DFT (LDA) gives a neutral Sc vacancy (site 2 of 2) in Sc4In3N7 in Immm (28-atom cell, from the pure elements) (remark: doubtful: it includes the strain energy of another functional's geometry) a defect formation energy of 9.50 eV.
DFT (r2SCAN) gives K$_2$LaBiSe$_4$ in P2/m (remark: doubtful) a m$_h$* (harmonic average over directions) of 0.914 m_e.
hybrid DFT (HSE06) predicts that SrPdRhGe$_2$ in I-4m2 has a density of electronic states g(E) within roughly 0.4 eV on either side of the Fermi level of 0.478 states/eV per atom.
DFT (r2SCAN) gives CsCl-type RhIn in Pm-3m a density of electronic states g(E) within roughly 0.4 eV on either side of the Fermi level of 0.482 states/eV per atom.
DFT (PBEsol) predicts that the (110) surface of IrSbAs in P21/c (8.5 Å film) has a surface energy per unit area of 1.73 J/m2.
DFT (PBEsol) gives the neutral Ru vacancy in TiRuCoGe in F-43m (32-atom supercell, elemental reference states) a defect formation energy of 0.47 eV.
TM predicts that the (100) surface of Pt2PdB in Cmcm (8.4 Å film) (remark: doubtful: it includes the strain energy of another functional's geometry) has a surface energy per unit area of 2.16 J/m2.
BEEF-vdW predicts that Hf$_6$GaSb$_2$ in P-62m has a formation energy from the elements of -0.45 eV atom⁻¹.
DFT (r2SCAN) predicts that the (010) surface of WP2 in C2/m (7.9 Å film) has a theoretical E$_g$ of 0.00 eV. Experiment gives bulk WP2 (Cmc21) a band gap of 0 eV (a metal, no gap).
DFT (PBEsol) gives Bi on the Ca site in CaCu$_2$O$_3$ in Pmmn (1 of 8 replaced) a density of electronic states g(E) within roughly 0.4 eV on either side of the Fermi level of 0.288 states/eV per atom.
WC predicts that Cs$_2$NiCl$_5$ in I4mm (remark: doubtful: it includes the strain energy of another functional's geometry) has a formation energy from the elements of -1.35 eV atom⁻¹.
r2SCAN+rVV10 gives TeO3 in C2/m a theoretical E$_g$ of 3.01 eV. When TeO3 (VF3-type rhombohedral (phase I, beta-TeO3), R-3c) is measured, the band gap is 3.25 eV (powder).
HSEsol gives the neutral Te vacancy (site 1 of 2) in a sheet of CuAlTe$_2$ (36 atoms per supercell) an ionization potential of 5.27 eV.
hybrid DFT (HSE06) gives Zn on the Pd site (site 4 of 4) in Pd$_9$GaSn$_2$ in P4/mmm (dopant: Zn, 2.78%) a density of electronic states g(E) within roughly 0.4 eV on either side of the Fermi level of 0.249 states/eV per atom.
hybrid DFT (HSE06) predicts that a LiGeBiTe$_3$(11-20) slab in P3m1 (8.5 Å thick film) has a surface energy per unit area of 0.20 J/m2.
PET-OMat-S (machine-learned potential) predicts that the (100) surface of Mg2AgGaSe4 in I-42m (14.9 Å film) has a surface energy per unit area of 0.61 J/m2.